rock-salt GeSe [Fm3̄m], +1.5% biaxial strain parallel to (001) by AM05 -> volume 22.2 Å³ per atom; vs experiment: unstrained GeSe (Pnma): volume 22.57 Å³/atom (diffraction)
ThLa [Pm3̄m] by rev-vdW-DF2 -> volume 33.1 Å³ per atom
quartz (SiO₂) [P3₂21], +3% strain applied along the [11̄00] axis by r2SCAN -> volume 12.9 Å³ per atom; vs experiment: unstrained SiO2 (P3221): volume 12.57 Å³/atom (diffraction)
Sn₅Ge₁₁ [P3m1] by r2SCAN -> volume 26.6 Å³ per atom
Cs₂AgBiIBr₅ [I4mm], 4 GPa by PBE -> volume 34.5 Å³ per atom
B2 TiCo [Pm3̄m] by PBE -> volume 13.2 Å³ per atom
HfZrTi2Si4 [Pmmm] by WC -> volume 15.9 Å³ per atom
Al2TaSbO8 [Cm] by PET-OMat-S (machine-learned potential) -> volume 12.1 Å³ per atom
Cd₂NbC₂ [Imm2] by PBEsol -> volume 18.6 Å³ per atom
Cs₂SnF₆ [P3̄m1] by LDA -> volume 17.4 Å³ per atom
Ga₃Al₅N₃As₅ [Cm], +1.5% biaxial strain parallel to (100) by PBEsol -> volume 18.8 Å³ per atom
GaInAsSb [P3m1] by LDA -> volume 27.6 Å³ per atom
Ti₂CoNiGe₂ [Pmn2₁] by PET-OMat-S (machine-learned potential) -> volume 13.9 Å³ per atom
Al₂PAs [R3m], -1.5% strain applied along the [11̄00] axis by GFN1-xTB (tight binding) -> volume 21.3 Å³ per atom
HfSn [Pm3̄m] by WC -> volume 21.8 Å³ per atom; vs experiment: HfSn (P213): volume 21.88 Å³/atom (diffraction)
wurtzite InN [P63mc], -2.25% biaxial strain in the (11-20) plane by PW91 -> volume 15.7 Å³ per atom; vs experiment: unstrained InN (P63mc): volume 15.39 Å³/atom (diffraction)
Rh3Pb2S2 [R-3m] by AM05 -> volume 18.8 Å³ per atom
Mo₂SSe₃ [P6̄m2], -1.5% biaxial strain parallel to (0001) by MACE-MPA-0+D3(BJ) (machine-learned potential) -> volume 19.1 Å³ per atom
ZrSi [Cmmm] by PBEsol -> volume 17.5 Å³ per atom; vs experiment: ZrSi (Cmcm): volume 17.49 Å³/atom (diffraction)
Co₈GeSi₃ [Imm2], 4 GPa by SevenNet-l3i5 (machine-learned potential) -> volume 10.8 Å³ per atom
CaMgCuO3 [Imm2], at 12 GPa by MACE-MPA-0 (machine-learned potential) -> volume 10.7 Å³ per atom
CdZnSeTe [P3m1] by Stillinger-Weber (force field) -> volume 28.1 Å³ per atom
PdAuBi₈ [C222], -0.75% strain applied along the [010] axis by PET-OMat-S (machine-learned potential) -> volume 29.4 Å³ per atom
Mn₂SeO₄F₂ [C2/c] by PBE+U -> volume 11.9 Å³ per atom
ZrTi₂Si₂Ge [Cmmm], 10 GPa by PBE -> volume 15.1 Å³ per atom
LuN [Fm3̄m] by PBEsol -> volume 13.1 Å³ per atom; vs experiment: volume 13.53 Å³/atom (diffraction)
Ta2Se5 [Cmmm] by SevenNet-l3i5 (machine-learned potential) -> volume 28.8 Å³ per atom
HfZrGe₂O₈ [P2] by PET-MAD-S 1.6 (machine-learned potential) -> volume 12.2 Å³ per atom
WZ InAs, -2% strain applied along the [11̄00] axis by PET-OMAD-S (machine-learned potential) -> volume 28.0 Å³ per atom; vs experiment: unstrained InAs (F-43m): volume 27.79 Å³/atom (diffraction)
ferroelectric LiTaO3 [R3c], +2.4% biaxial strain in the (0001) plane by r2SCAN -> volume 10.9 Å³ per atom; vs experiment: unstrained LiTaO3 (R3c): volume 10.56 Å³/atom (diffraction)
Rb6BiAs [P4/mmm], at 3 GPa by PBE -> volume 36.4 Å³ per atom
Ti₂NbN₃ [P3̄m1], -1% biaxial strain parallel to (0001) by PET-OMat-S (machine-learned potential) -> volume 10.0 Å³ per atom